Q: What does r2SCAN give for intermetallic PdAl₂ (Fm3̄m) (remark: without LO-TO splitting)?
A: The ω_max(Γ) is 282 1/cm.

Q: What does PET-OMat-S (machine-learned potential) give for TaIr2B4 (Immm) (on the lattice of TaCo2B4) (remark: without LO-TO splitting)?
A: The ω_max(Γ) is 906 1/cm.

Q: What does r2SCAN give for cubic Pt₃Al ((001)-plane biaxial strain: -1.2%) (remark: without LO-TO splitting)?
A: The ω_max(Γ) is 224 1/cm.

Task: estimate the AM05 result for the magnesium mercury oxide Mg₃HgO₄ (P6̄m2) (remark: without LO-TO splitting).
Answer: ω_max(Γ) 571 1/cm

Task: estimate the r2SCAN result for GaSbNP (P3m1) (in the GaAlNP lattice) (remark: without LO-TO splitting).
Answer: ω_max(Γ) 664 1/cm

Task: estimate the r2SCAN result for the lutetium gallium aluminum sulfide LuGaAl₂S₆ (R3m) (remark: without LO-TO splitting).
Answer: ω_max(Γ) 540 1/cm

Task: estimate the PET-OMAD-S (machine-learned potential) result for PtAl4Si (R-3m) (remark: without LO-TO splitting).
Answer: ω_max(Γ) 320 1/cm

Task: estimate the PET-OMat-S (machine-learned potential) result for the strontium cadmium mercury arsenide Sr₄CdHgAs₄ (Cm) ((001)-plane biaxial strain: +0.5%) (remark: without LO-TO splitting).
Answer: ω_max(Γ) 163 1/cm

Task: estimate the MACE-MPA-0 (machine-learned potential) result for the yttrium gallium aluminum nitride Y₃GaAl₂N₆ (P3m1) (remark: without LO-TO splitting).
Answer: ω_max(Γ) 692 1/cm

Task: estimate the PET-OMat-S (machine-learned potential) result for intermetallic ZrNiAuAl (P3̄m1) (remark: without LO-TO splitting).
Answer: ω_max(Γ) 302 1/cm

Task: estimate the PET-MAD-S 1.6 (machine-learned potential) result for intermetallic SrMg₂Bi₂ (P3̄m1) (remark: without LO-TO splitting).
Answer: ω_max(Γ) 231 1/cm

Q: What does PBEsol give for B19 VPt (Pmma) (-1.6% uniaxial strain along [010]) (remark: without LO-TO splitting)?
A: The ω_max(Γ) is 266 1/cm.

Q: What does r2SCAN give for ScGe (Cmcm) (+1.5% shear strain between [001] and [100]) (remark: without LO-TO splitting)?
A: The ω_max(Γ) is 269 1/cm.

Q: What does MACE-MPA-0 (machine-learned potential) give for the cesium rubidium tin oxide CsRbSn₂O₃ (C2) (remark: without LO-TO splitting)?
A: The ω_max(Γ) is 561 1/cm.

Task: estimate the PBEsol result for Ga₃GeCN₃ (Pm) (at p = 3 GPa) (remark: without LO-TO splitting).
Answer: ω_max(Γ) 750 1/cm

Q: What does r2SCAN give for intermetallic LuPb (Cmcm) (remark: without LO-TO splitting)?
A: The ω_max(Γ) is 125 1/cm.

Q: What does r2SCAN give for intermetallic WFe₂Ni (P4/mmm) (remark: without LO-TO splitting)?
A: The ω_max(Γ) is 278 1/cm.

Task: estimate the r2SCAN result for Ca₂HfZrSbP₃ (Pm) (remark: without LO-TO splitting).
Answer: ω_max(Γ) 315 1/cm

Task: estimate the PET-OMAD-S (machine-learned potential) result for Y2CuSn (P4/mmm) (on the lattice of Y2AgSn) (remark: without LO-TO splitting).
Answer: ω_max(Γ) 181 1/cm

Q: What does MACE-MPA-0 (machine-learned potential) give for Sr2Ca2Ru4SiGe3 (I4mm) (+2.4% biaxial strain in the (001) plane, other dimensions held) (remark: without LO-TO splitting)?
A: The ω_max(Γ) is 319 1/cm.

Q: What does PBEsol give for the cesium lithium sulfide CsLiS (P4/nmm) (remark: without LO-TO splitting)?
A: The ω_max(Γ) is 382 1/cm.

Q: What does PBEsol give for Fe₃Cu₃Sb₂As (P6̄) (remark: not the ground state; without LO-TO splitting)?
A: The ω_max(Γ) is 260 1/cm.

Task: estimate the r2SCAN result for the titanium germanide TiGe (Pnma) (remark: without LO-TO splitting).
Answer: ω_max(Γ) 303 1/cm

Q: What does r2SCAN give for TlInZnSiTe₄ (I222) (uniaxially strained by +1.5% along [100], zero transverse strain) (remark: without LO-TO splitting)?
A: The ω_max(Γ) is 345 1/cm.

Task: estimate the r2SCAN result for intermetallic La₄CuIn₃ (Pmm2) (remark: without LO-TO splitting).
Answer: ω_max(Γ) 161 1/cm

Task: estimate the rVV10 result for Bi₃S₃O₂ (I4/mmm) ((001)-plane biaxial strain: +0.8%) (remark: without LO-TO splitting).
Answer: ω_max(Γ) 487 1/cm

Task: estimate the PET-OMat-S (machine-learned potential) result for intermetallic VMnFeSn (F4̄3m) (in the TaMnFeSn lattice) (remark: without LO-TO splitting).
Answer: ω_max(Γ) 224 1/cm

Q: What does MACE-MPA-0 (machine-learned potential) give for Li₂BiIO₆ (Fm3̄m) (remark: without LO-TO splitting)?
A: The ω_max(Γ) is 711 1/cm.

Task: estimate the HSE06 result for the magnesium cadmium telluride MgCd₂Te₃ (Cmc2₁) (in the MgHg₂Te₃ lattice) (remark: without LO-TO splitting).
Answer: ω_max(Γ) 247 1/cm

Q: What does PBEsol give for CsCl-type CoSi (sheared by +4.5% between the [001] and [110] axes) (remark: without LO-TO splitting)?
A: The ω_max(Γ) is 330 1/cm.
Experiment gives unstrained CoSi (P213) a highest zone-centre phonon of 420 cm⁻¹ (single crystal, infrared reflectivity).

Q: What does r2SCAN give for KHCl₂ (C2/c) (remark: without LO-TO splitting)?
A: The ω_max(Γ) is 955 1/cm.

Q: What does rVV10 give for the hafnium vanadium titanium sulfide HfVTi₂S₈ (P3m1) (in the HfZrTi₂S₈ lattice) (remark: without LO-TO splitting)?
A: The ω_max(Γ) is 332 1/cm.